Computed values

Rb<sub>2</sub>TeCl<sub>4</sub>I<sub>2</sub> [I4/m, tetragonal]
functional: PBEsol
elastic constant C13: 6.75 GPa
elastic constant C33: 14.68 GPa
elastic constant C44: 4.86 GPa
Poisson's ratio (Hill average): 0.289
longitudinal speed of sound in a polycrystal: 1.975 km/s
transverse speed of sound in a polycrystal: 1.076 km/s

In<sub>3</sub>AuZr<sub>4</sub> [P4/mmm, tetragonal]
functional: PBEsol
volume: 20.6 Å³ per atom

ordered Cs<sub>0.75</sub>Rb<sub>0.25</sub>O [C2, monoclinic]
functional: LDA
mean electron mass: 1.62 electron masses

AgCu<sub>3</sub>Cs<sub>4</sub> [Pmm2, orthorhombic], (001) biaxial strain, ε = -1%
functional: r2SCAN
longest distance from Cs to its first shell of neighbours: 4.072 Å
strain normal to the (001) plane: 1.290 %

Zn5NiV4O16 [C2/m]
functional: r2SCAN
net moment: 0.08 μB per atom

BaSrIn2N2 [Imma]
functional: LDA
density of states within about 0.4 eV of the Fermi level: 0.211 states/eV per atom

W<sub>2</sub>TaN<sub>3</sub> [R32, rhombohedral]
functional: rSCAN
density of states within about 0.2 eV of the Fermi level: 0.442 states/eV per atom

AuLa<sub>2</sub>LiO<sub>2</sub>Se<sub>2</sub> [P-4m2, tetragonal]
functional: HSE06
calculated smallest direct gap: 2.164 eV

Sn<sub>3</sub>SSe<sub>5</sub> [P3m1, trigonal], keeping the Pt<sub>3</sub>SSe<sub>5</sub> lattice
functional: HSE06+D3(BJ)
remark: doubtful: it relaxed to a cell whose proportions differ from the given one's by over 8%
calculated band gap: 0.00 eV
lab value: unstrained Sn3SSe5 (alloy, P-3m1): optical gap = 1.41 eV (300 K, piezoreflectance)

Al<sub>4</sub>RuY<sub>5</sub> [P4/mmm, tetragonal]
functional: r2SCAN
energy of formation: -0.46 eV per atom

Al<sub>2</sub>MgSe<sub>4</sub> spinel
functional: MACE-MPA-0 (machine-learned potential)
bulk modulus: 65 GPa

Cu<sub>4</sub>PtTa [F-43m, cubic]
functional: PET-OMat-S (machine-learned potential)
remark: without LO-TO splitting
top optical phonon: 376 cm⁻¹

half-Heusler BiPtEr, (001) biaxial strain, ε = +2%
functional: CHGNet 0.3.0 (machine-learned potential)
energy relative to the unstrained cell: 4.220 meV/atom
mean in-plane stress, positive in tension: 1.400 GPa

ordered Cd<sub>0.25</sub>Zn<sub>0.75</sub>O [Pmm2, orthorhombic]
functional: PBEsol
remark: without LO-TO splitting
top optical phonon: 526 cm⁻¹

ordered Sn<sub>0.3</sub>Si<sub>0.7</sub> [I-4m2, tetragonal]
functional: HSE12s
volume: 23.9 Å³ per atom

ZnPdSrBa [R3m, rhombohedral]
functional: HSEsol
density of states within about 0.2 eV of the Fermi level: 0.555 states/eV per atom

BaZnCd3 [I4mm], on the lattice of BaZnIn3
functional: HISS
remark: without LO-TO splitting
top optical phonon: 129 cm⁻¹

ZnBeGeTe<sub>4</sub> [I-4, tetragonal]
functional: r2SCAN
lowest optical phonon at the zone centre (negative if imaginary): 64.19 cm⁻¹

Ni<sub>10</sub>CoMn [C2/m, monoclinic]
functional: AM05
remark: doubtful: it includes the strain energy of another functional's geometry
energy of mixing from MnNi5 and CoNi5 in the Cmmm structure: -3.109 meV/atom

Ta<sub>2</sub>PbO<sub>6</sub> [C2/m, monoclinic]
functional: LDA+U
remark: doubtful
hole mass (harmonic mean over directions): 0.701 m_e

Pb<sub>7</sub>SnNi<sub>2</sub> [C2, monoclinic]
functional: r2SCAN
energy of formation: 0.09 eV per atom

SbSeBr [P3m1]
functional: rVV10
volume: 30.5 Å³ per atom

SnCuPdHf [F-43m, cubic]
functional: PET-MAD-S 1.6 (machine-learned potential)
volume: 16.9 Å³ per atom

Sn<sub>3</sub>InAu<sub>2</sub> [P-4m2, tetragonal]
functional: SOGGA
volume: 24.0 Å³ per atom